DFT results

HSE run on GaN (space group P6cc) finished: computed least direct gap = 3.04 eV, computed band gap with spin-orbit coupling = 3.04 eV, density = 4.94 g/cm³, energy above competing phases = 194 meV/atom; vs observed: GaN (P63mc): density 6.1 g/cm³ (298 K); GaN (hexagonal, P63mc): band gap 3.44 eV (298 K); GaN (wurtzite, P63mc): band gap 3.42 eV
r²SCAN run on Zn(OH)F (space group Pnma) finished: volume = 9.3 Å³/atom; vs observed: volume 9.38 Å³/atom (diffraction)
r²SCAN run on Sc₃ZrN (space group Pm3̄m) finished: largest atomic moment = 1.26 μB, magnetisation = 0.00 T, size of the spin polarisation at Fermi level = 0.00 %, lead of parallel spins over the best other order = -16 meV per magnetic atom
HSE run on Sr₂MgZnSb₂F₂ (space group P4̄m2) finished: computed least direct gap = 1.63 eV, computed band gap with spin-orbit coupling = 1.41 eV
r²SCAN run on VNiRh (space group Imm2), (015) surface plane finished: surface energy = 2.54 J/m2
r²SCAN run on Sc6Ti20WC26 (space group Fm-3m) finished: volume = 10.8 Å³/atom
r²SCAN run on LiRe₃N₆ (space group P6₃/mcm) finished: net magnetic moment = 0.00 μB/atom
HSE06+D3 run on RbMo2O4F5 (space group Pnma) finished: computed least direct gap = 4.65 eV, computed band gap with spin-orbit coupling = 4.63 eV, density = 3.88 g/cm³, energy above competing phases = 34 meV/atom
r²SCAN run on Ti₁₀Hg₇N₆ (space group P6₃/mmc) finished: elongation of the equilibrium shape = 1, flatness of the equilibrium shape = 1.68, share of the equilibrium shape on its main form of face = 38 %, mean surface energy of the equilibrium shape = 1.35 J/m², formation energy of a 5 nm particle = -0.952 eV per atom, sphericity of the equilibrium shape = 0.88
r²SCAN run on Co₄Ni₄PtAl (space group Cmmm) finished: largest atomic moment = 2.05 μB, magnetisation = 1.02 T, size of the spin polarisation at Fermi level = 59 %, lead of parallel spins over the best other order = 8.8 meV per magnetic atom
HSE06, of the electrons alone, at long wavelengths run on ZnHfTa₂O₈ (space group P4̄2₁m) finished: birefringence = 0.070, refractive index = 2.115
the study of doping limits (r2SCAN, against HSE06's band edges) run on LiSbS2 (space group R-3) finished: p-type doping limit above the valence-band top = 1.34 eV, n-type doping limit below the conduction-band bottom = 0.41 eV, lower doping limit = 0.41 eV
GGA-PBEsol run on CsSe4S5 (space group P-1) finished: bulk modulus = 11 GPa
r2SCAN+rVV10 run on SiOS₃ (space group I4̄) finished: formation energy = -1.04 eV/atom
r2SCAN+U run on Mg₂VO₅ (space group Pnnm) (remark: the magnetic order is undecided) finished: net magnetic moment = 0.12 μB/atom
HSE run on Mg₅N₃ (space group Cmcm) finished: computed band gap = 0.00 eV
r²SCAN run on PdTe₃ (space group R3̄m) finished: computed band gap = 0.00 eV
r²SCAN run on Ni₅SiTe₂ (space group I4/mmm) finished: density = 7.41 g/cm³, energy above competing phases = -26 meV/atom, cohesive energy = 4.40 eV/atom, states at Fermi level = 0.55 per eV per atom
HSE run on Rb₆Ta₅V₅O₂₈ (space group Pm) finished: computed band gap = 3.27 eV
r²SCAN run on Co₂N (space group Pnnm) finished: shear modulus = 98 GPa, Young's modulus = 252 GPa
r2SCAN+rVV10 run on Zr₅InB₈Sb (space group P3m1) finished: net magnetic moment = 0.00 μB/atom
HSE run on Cs2SnTeS4 (space group I4/mcm) finished: computed band gap = 2.27 eV
r2SCANh run on CaY₂Co₂Si₃O₁₂ (space group I4₁/acd) finished: volume = 11.0 Å³/atom
G₀W₀@r2SCAN run on Li₅Nb₄SbF₃₀ (space group P3) finished: computed band gap by G0W0 = 9.85 eV